Simulation summary

Crystal; Space group; System; Method; Remark; Result; observed
NaCuO; I4/mmm, tetragonal; (110) surface; r2SCAN meta-GGA; -; ionization potential 3.53 eV; -
Hf₂TiO₆; P2₁/c, monoclinic; (111̄) surface; r2SCAN+rVV10; -; surface energy 1.65 J/m²; -
Mg2Ir5SiB2; P4/mbm; -; GGA-PBEsol; -; volume 12.5 Å³ per atom; volume 12.56 Å³/atom (diffraction)
CaGeI4; C2/m; neutral Ge vacancy, Ge-rich; r2SCAN+rVV10; -; formation energy 2.06 eV; -
cubic BaTiO3; Pm-3m; -; HSE06 hybrid DFT; -; "theoretical least direct gap 3.33 eV; density 6.16 g/cm³; energy above competing phases 12 meV/atom"; band gap 3.41 eV (thermal gap from high-temperature equilibrium conductivity (above 600 C), conductivity minimum vs PO2), density 6.02 g/cm³ (cubic)
ZnSnBiSb; R3m; (01-12) surface; RPBE; -; surface energy 0.28 J/m²; -
HfIn; P4/mmm, tetragonal; (101) surface; r2SCAN meta-GGA; on (101), with the saddle 0.39 eV below the gas; barrier to splitting gaseous H2O in r2SCAN 0.00 eV; -
fluoranil; P2₁/c, monoclinic; -; an optimally tuned hybrid (PBE-based); -; "theoretical excess of the least direct gap over the band gap, by the optimally tuned hybrid 0.05 eV; tuned share of exact exchange at short range 45.4 %; spread of the Wannier function that it's tuned on 3.25 Å²"; -
Y2Pd3Al5; Ibam; -; r2SCAN meta-GGA; -; "elongation of the equilibrium shape 1.02; flatness of the equilibrium shape 1.06; share of the equilibrium shape on its main form of face 21 %; mean surface energy of the equilibrium shape 1.484 J/m²; formation energy of a 5 nm particle -0.621 eV per atom; sphericity of the equilibrium shape 0.96"; -
ErPdPb; P6̄2m, hexagonal; -; r2SCAN meta-GGA; -; volume 22.1 Å³ per atom; -
LaRh₃Ga₂; P6/mmm, hexagonal; -; r2SCAN meta-GGA; -; formation energy -0.87 eV per atom; -
PrMgRh; Pnma; (210) surface; BEEF-vdW, on RPBE's structures; -; "adsorption energy of H by BEEF-vdW -0.32 eV; adsorption energy of CO by BEEF-vdW -1.38 eV; adsorption energy of H less that of CO by BEEF-vdW 1.06 eV"; -
Zr₃GaC; Cmcm, orthorhombic; -; r2SCAN meta-GGA; -; bulk modulus 140 GPa; -
β-germanium telluride; -; -; rev-vdW-DF2; -; volume 27.0 Å³ per atom; volume 26.81 Å³/atom (diffraction)
SiBr2Cl2; P21/c; (10-1) surface; r2SCAN+rVV10; -; surface energy 0.10 J/m²; -
Mg3Rh2Hg; C2/m; (001) surface, slab: large; r2SCAN meta-GGA; -; adsorption energy of O by r2SCAN -0.92 eV; -